Calculated properties

## TiNi2Be3 intermetallic (Pmn21)
DFT (r2SCAN) results
crystal density: 5.42 g/cc
energy of cohesion: 4.69 eV atom⁻¹

## YHf2SbO8 (P1)
hybrid DFT (HSE06) results
calculated energy gap: 5.18 eV

## CaMn2Si2 (I4/mmm)
DFT (r2SCAN) results
total magnetic moment per atom: 0.00 μB per atom

## Rh2ZrGa (I4/mmm)
DFT-PBE results
modulus of elasticity in shear: 68 GPa
modulus of elasticity in tension: 182 GPa

## TaIr intermetallic (P4/mmm)
DFT (r2SCAN) results
mean atomic volume: 15.8 Å^3/atom
measured: TaIr (Pmma): volume = 15.47 Å³/atom (diffraction)

## RbLuI4 (rubidium lutetium iodide) (P2/c)
HSEsol results
total magnetic moment per atom: 0.00 μB per atom

## GdCu4Au intermetallic (F-43m)
DFT (r2SCAN) results
formation energy: -0.31 eV atom⁻¹

## Ca3B2N4 (C2/m)
hybrid DFT (HSE06) results
calculated energy gap: 3.28 eV

## HgTi2N2Cl4 (P21/c)
r²SCAN+rVV10 results
mean atomic volume: 20.0 Å^3/atom

## tetragonal Sr2NiMoO6
r²SCAN+U results
crystal density: 5.80 g/cc

## KMgH2(BH4) (Cm)
hybrid DFT (HSE06) results
mean atomic volume: 10.9 Å^3/atom

## ThAl4C4 (thorium aluminum carbide) (I4/m)
DFT (r2SCAN) results
mean atomic volume: 12.5 Å^3/atom

## SrYbCuS3 (strontium ytterbium copper sulfide) (Cmcm)
hybrid DFT (HSE06) results
calculated minimum direct band gap: 1.55 eV

## Cs3SrBr5 (cesium strontium bromide) (C2/c), compare: mixture
LDA against the same mixture relaxed again results
LDA decomposition energy (compound minus competing-phase mixture): 24 meV/atom

## YGaF6 (R-3)
DFT-PBE results
mean atomic volume: 16.9 Å^3/atom

## La5PbBi2 intermetallic (Ama2)
DFT (r2SCAN) results
mean atomic volume: 35.0 Å^3/atom

## SrMnSn intermetallic (P4/nmm)
r²SCAN+rVV10 results
mean atomic volume: 27.6 Å^3/atom
measured: volume = 28.01 Å³/atom (diffraction)

## B2 FeCo (Pm-3m), double counting: fixed, kelvin: 600
PBEsol+DMFT at 600 K with a fixed double counting results
percentage of magnetic-ion-derived states at the poorer edge of the DMFT gap Eg, reported as 0 if Eg is zero or set by a wide band: 0.0 %

## RbFeIO6 (C2)
r²SCAN+U results
formation energy: -1.03 eV atom⁻¹

## Ti3Pt4Sb4 (Amm2)
DFT (r2SCAN) results
crystal density: 9.98 g/cc
signed distance to the hull of all other phases (positive above): 21 meV/atom
energy of cohesion: 5.12 eV atom⁻¹

## Be9Al2P8 (beryllium aluminum phosphide) (P-4)
DFT (r2SCAN) results
formation energy: -0.39 eV atom⁻¹

## IrTeBr (P63mc)
hybrid DFT (HSE06) results
calculated minimum direct band gap: 2.34 eV

## VCoGa8 intermetallic (P4/nmm)
DFT (r2SCAN) results
crystal density: 6.33 g/cc
signed distance to the hull of all other phases (positive above): 44 meV/atom
energy of cohesion: 3.35 eV atom⁻¹
DOS at EF: 0.36 per eV per atom

## K6TiTe4 (P63mc), double counting: following, kelvin: 600
PBEsol+DMFT at 600 K, paramagnetic results
Eg (DMFT, paramagnetic): 0.9 eV
largest persistent on-site moment along one axis in the paramagnetic DMFT solution: 2.0 μ_B
largest equal-time local moment along one axis in DMFT: 2.15 μ_B

## Fe4Co3Rh intermetallic (R-3m)
DFT (r2SCAN) results
total magnetic moment per atom: 2.36 μB per atom

## natisite-type Na2TiGeO5
DFT (r2SCAN) results
formation energy: -2.44 eV atom⁻¹

## Sr2MnSbO6 (I4/m)
DFT-PBE results
calculated minimum direct band gap: 0.90 eV

## MgSb2O4 (I4/mmm)
r²SCAN+rVV10 results
formation energy: -1.83 eV atom⁻¹

## Nb2Co4AlSi (niobium cobalt aluminum silicide) (P4/mmm)
DFT (r2SCAN) results
mean atomic volume: 12.8 Å^3/atom

## Mg6Cu16Si7 (magnesium copper silicide) (Fm-3m)
r²SCAN+rVV10 results
crystal density: 5.86 g/cc
signed distance to the hull of all other phases (positive above): -14 meV/atom
energy of cohesion: 4.01 eV atom⁻¹
DOS at EF: 0.19 per eV per atom
measured: density = 5.57 g/cm³ (Th6Mn23 type)

## Gd2Ni3B3C2 (P4/nmm)
DFT (r2SCAN) results
remark: the magnetic order is undecided
total magnetic moment per atom: 1.44 μB per atom

## InThF7 (indium thorium fluoride) (C2)
hybrid DFT (HSE06) results
calculated minimum direct band gap: 7.08 eV
crystal density: 5.91 g/cc